Calculated properties

HSE06 predicts that monoclinic Cs3InF6 (cesium indium fluoride) in P21/c, monoclinic has a calculated least direct gap of 7.77 eV.
r²SCAN predicts that monoclinic AlPO4 in Cc, monoclinic has an electronic permittivity of 2.11. In the lab, AlPO4 (P3221) shows an electronic permittivity of 2.35 (along c, optical value quoted from Weber's handbook).